rock-salt GaP [Fm-3m] / PET-MAD-S 1.6 (machine-learned potential) / volume 16.7 Å³/atom; vs experiment: GaP (F-43m): volume = 20.24 Å³/atom (diffraction)
CuPt-ordered InP₀.₅As₀.₅ [R3m, #160] / DFT (LDA) / lowest optical phonon at the zone centre (negative if imaginary) 46.53 cm⁻¹
PtNiSi₂ [Pmn2₁, #31], -3.6% biaxial strain in the (010) plane, other dimensions held / DFT-PBE / mean distance to the nearest neighbour 2.316 Å / shortest distance from Ni to its first shell of neighbours 2.301 Å / longest distance from Ni to its first shell of neighbours 2.823 Å
Ga2AlN3 [Cc] / DFT-PBE / lattice constant a 5.510 Å / lattice constant b 9.543 Å / lattice constant c 5.510 Å / density 5.068 g/cm³ / mean distance to the nearest neighbour 1.924 Å / β of the conventional cell 109.5 °
ordered BaZr₀.₅Ti₀.₅O₃ [I4mm, #107], on the lattice of Pb2ZrTiO6 / DFT-PBEsol / mean distance to the nearest neighbour 2.149 Å / mean distance from the Ba site to its 8 nearest neighbours 2.858 Å
forsterite (Mg₂SiO₄) / HSE06@PBE / calculated smallest direct gap 6.627 eV; vs experiment: band gap = 8.8 eV (forsterite)
SnGe₁₀Si [Pm, #6] / PET-OMAD-S (machine-learned potential) / volume 23.4 Å³/atom
NbS₂, 2D slab / DFT-PBEsol / mean distance to the nearest neighbour 2.460 Å / height between the outermost atoms 3.114 Å / lattice constant a 3.300 Å / mean distance from the S site to its 3 nearest neighbours 2.460 Å
WRu2Al [Fm-3m] / r2SCAN+rVV10 / elastic constant C44 132.2 GPa / Poisson's ratio (Hill average) 0.429
InAlO₃ [P6₃/mmc, #194], +1% uniaxial strain along [0001], other dimensions held / PBEsol0 / calculated band gap 4.57 eV
ordered CdBr₁.₅I₀.₅ [P-6m2, #187] / TPSS / hole mass (harmonic mean over directions) 1.732 m_e
WMo₂Re₂S₁₀, 2D slab, +1.2% biaxial strain in its plane / DFT-PBE / electron affinity 4.38 eV
CuS [Fm-3m] / DFT-PBEsol / formation energy -0.16 eV/atom; vs experiment: CuS (covellite, P63/mmc): formation enthalpy = -53.1 kJ/mol (298.15 K)
ordered ZnSnP₁.₅As₀.₅ [C2, #5], -1% biaxial strain in the (010) plane / DFT-PBE / hole mass (harmonic mean over directions) 0.094 m_e / energy relative to the unstrained cell 1.271 meV/atom / mean in-plane stress, positive in tension -0.989 GPa
ScB₃P₄ [R3m, #160], at 3 GPa / PET-OMat-S (machine-learned potential) / volume 13.6 Å³/atom
Mn₃SnC [Pm-3m, #221], +2.4% biaxial strain in the (111) plane, other dimensions held / DFT-PBEsol / density of states within about 0.2 eV of the Fermi level 0.847 states/eV per atom / spin polarisation near the Fermi level -33.50 % / largest spin moment on one atom 1.149 μB / mean in-plane stress, positive in tension 11.48 GPa; vs experiment: unstrained Mn3SnC (cubic antiperovskite, Pm-3m): ordered moment = 2.4 μB (powder, for Mn, neutron diffraction)